[PBEsol] NiCoPt6Fe4 [P4/mmm], at 4 GPa: volume per atom = 13.0 A^3/atom
[PBEsol] GaIn5P2As4 [P4mm], at 4.5 GPa: volume per atom = 20.2 A^3/atom
[PBEsol] GaSiP [R3m]: volume per atom = 20.1 A^3/atom
[LDA] SrAuBi [P63/mmc]: volume per atom = 27.9 A^3/atom [experiment: volume = 28.80 Å³/atom (diffraction)]
[PET-OMat-S (machine-learned potential)] HgCsN3O6 [R3], -1.5% biaxial strain in the (0001) plane: volume per atom = 16.6 A^3/atom
[r²SCAN] InGaAs2 [Pmc21]: volume per atom = 25.5 A^3/atom
[PET-MAD-S 1.6 (machine-learned potential)] Al3InAs2Sb2 [P3m1]: volume per atom = 27.4 A^3/atom
[r²SCAN+D3(BJ)] C16H12N8Se2 [P-1], at 1.5 GPa: volume per atom = 9.6 A^3/atom
[PET-OMAD-S+D3(BJ) (machine-learned potential)] MgNaSb [P4/nmm], +1% uniaxial strain along [110]: volume per atom = 25.3 A^3/atom [experiment: unstrained MgNaSb (P4/nmm): volume = 27.57 Å³/atom (diffraction)]
[PET-OMat-S (machine-learned potential)] NbTi3C2N2 [R3m], -1.5% uniaxial strain along [11-20]: volume per atom = 10.2 A^3/atom
[LDA] NiAs-type TiS: volume per atom = 14.0 A^3/atom [experiment: volume = 15.18 Å³/atom (diffraction)]
[PET-OMAD-S (machine-learned potential)] In2Al2NPAs2 [C2]: volume per atom = 21.0 A^3/atom